Simulation summary

crystal & space group & system & method & remark & result & measured \\
\hline
IrTa$_9$ & C2/m & +1% strain applied along the [010] axis & DFT (LDA) & - & calculated band gap 0.0 eV & - \\
RbLa2TlSe4 & P-6m2 & - & rMS-RPBEl & - & orientationally averaged effective hole mass (harmonic average) 1.159 m₀ & - \\
Fe$_2$YGe$_2$ & I4/mmm & +2.25% (001) biaxial strain & MACE-MPA-0 (machine-learned potential) & - & volume per atom 16 Å^3/atom & - \\
SnCuSb$_2$ & I-42d & -1.5% (001) biaxial strain & DFT-PBEsol & - & volume per atom 29 Å^3/atom & - \\
FePdAl2 & P4/mmm & - & DFT-r2SCAN & - & volume per atom 13 Å^3/atom & - \\
LaHO$_2$ & P2$_1$/m & - & DFT-HSE06 & - & calculated smallest valence-to-conduction band gap at the same k-point 5.699 eV & - \\
ordered Cd$_{0.75}$Mg$_{0.25}$Se$_{0.625}$Te$_{0.375}$ & P3m1 & - & GAM & - & volume per atom 33 Å^3/atom & - \\
EuCa6 & R-3 & -1.2% biaxial strain in the (0001) plane & DFT-PBEsol & - & total magnetic moment per atom 1.1 μB/atom & - \\
ordered Rb$_{0.5}$K$_{0.5}$LiCdTe$_2$ & C222 & - & DFT-r2SCAN & - & lowest ω$_{opt}$(Γ) (< 0 if imaginary) 40.69 cm-1; mean high-frequency relative permittivity 5.321; static refractive index n(0) averaged over directions 2.307 & - \\
Cu$_3$AsTe$_4$ & Pmn2$_1$ & +0.75% (001) biaxial strain & DFT-PBEsol & - & density of electronic states g(E) within roughly 0.4 eV on either side of the Fermi level 0.445 states/eV per atom; energy relative to the unstrained structure 0.855 meV per atom; mean biaxial stress (tension positive) 0.785 GPa & - \\
Zn$_5$HgS$_4$Te$_2$ & R3 & - & DD-r2SCANH & - & calculated smallest valence-to-conduction band gap at the same k-point 1.785 eV & - \\
VMnInCl$_6$ & P312 & - & DFT-r2SCAN & - & heat of formation -1.5 eV atom⁻¹ & - \\
Al$_2$InZnMg & I4mm & - & PET-OMAD-S (machine-learned potential) & - & bulk modulus B$_0$ 58 GPa & - \\
Rh$_3$Fe$_2$Ge & P-3m1 & - & MS2 & - & total magnetic moment per atom 1.3 μB/atom & - \\
Ti$_2$MgO$_4$ & Cmcm & - & mBEEF & doubtful: the average over energy may be far from the value at the Fermi level itself, and can even change the other way & density of electronic states g(E) within roughly 0.4 eV on either side of the Fermi level 0.440 states/eV per atom & - \\
AuCl3 & P21/c & at 8 GPa & PET-OMAD-S+D3(BJ) (machine-learned potential) & - & volume per atom 19 Å^3/atom & AuCl3 (P21/c) at ambient pressure: volume 26.81 Å³/atom (diffraction) \\